- zinc-blende cadmium telluride: vdW-DF-C09 theoretical largest gap near EF 0.610 eV, theoretical occupied-unoccupied gap 0.610 eV [observed: band gap = 1.5 eV (sphalerite, at Γ)]
- CdSnO2 [No. 11], In substitutional on Sn (site 1 of 2), 1/8 substitution: DD-r²SCANH theoretical largest gap near EF 1.199 eV, theoretical occupied-unoccupied gap 1.199 eV, total spin moment per cell 1 μB, largest local magnetic moment (spin contribution) 0.075 μB
- ZrPdSi [No. 62], Ge substitutional on Si, 1/8 substitution: B3LYP (remark: doubtful: the cell isn't fully relaxed) theoretical largest gap near EF 0.466 eV, theoretical occupied-unoccupied gap 0.466 eV
- Sc4N2Se3 [No. 12], As substitutional on N, 1/6 substitution: HSE06 theoretical largest gap near EF 1.645 eV, theoretical occupied-unoccupied gap 1.645 eV
- Ge3Si2 [I-4m2]: HSE06 theoretical largest gap near EF 1.001 eV, theoretical occupied-unoccupied gap 1.001 eV [observed: Si0.4Ge0.6 (alloy, amorphous): optical gap = 1.41 eV (film, hydrogenated alloy)]
- In5GaP4Sb2 [Pm], Al substituting for In (site 1 of 5), 1 in 10: LAK theoretical largest gap near EF 0.412 eV, theoretical occupied-unoccupied gap 0.412 eV
- arsenic triselenide [No. 12]: r²SCANh theoretical largest gap near EF 1.138 eV, theoretical occupied-unoccupied gap 1.138 eV [observed: As2Se3 (amorphous): optical gap = 1.76 eV (298 K, Tauc gap)]
- Ga5AlP2As4 [No. 25], Si substitutional on Ga (site 4 of 5), 1/10 substitution: PBEsol theoretical largest gap near EF 0.686 eV, theoretical occupied-unoccupied gap 0.000 eV
- Y2Sc3InN6 [No. 47]: HSE06 theoretical largest gap near EF 1.455 eV, theoretical occupied-unoccupied gap 1.455 eV
- KAgC2 [No. 123]: r²SCAN theoretical largest gap near EF 2.535 eV, theoretical occupied-unoccupied gap 2.535 eV
- AlSiCN [No. 156]: PBEsol theoretical largest gap near EF 3.264 eV, theoretical occupied-unoccupied gap 3.264 eV
- PbFe2P4O14 [No. 2], S substitutional on O (site 1 of 7), 1/28 substitution: GW (G0W0 from r²SCAN) (remark: not the ground state) theoretical largest gap near EF 4.067 eV, theoretical occupied-unoccupied gap 4.067 eV
- K2CuBr3 [No. 62], Se substitutional on Br (site 1 of 3), 1/24 substitution: LDA theoretical largest gap near EF 1.912 eV, theoretical occupied-unoccupied gap 0.000 eV
- Zr3Ge3N8 [Imm2], neutral Ge vacancy (5-fold site), 28-atom cell: HSE06 theoretical largest gap near EF 2.090 eV, theoretical occupied-unoccupied gap 2.090 eV
- Mg2HfTi3O10 [No. 8], vanadium substitutional on Ti (site 3 of 3), 11.1% V-doped: N12-SX theoretical largest gap near EF 3.464 eV, theoretical occupied-unoccupied gap 3.464 eV, total spin moment per cell 1 μB, largest local magnetic moment (spin contribution) 0.937 μB
- α-strontium metatantalate, Ru substitutional on Ta, 1/8 substitution: PBEsol (remark: doubtful) theoretical largest gap near EF 1.200 eV [observed: undoped SrTa2O6 (Pnma): band gap = 4.4 eV (powder, diffuse-reflection absorption spectroscopy)]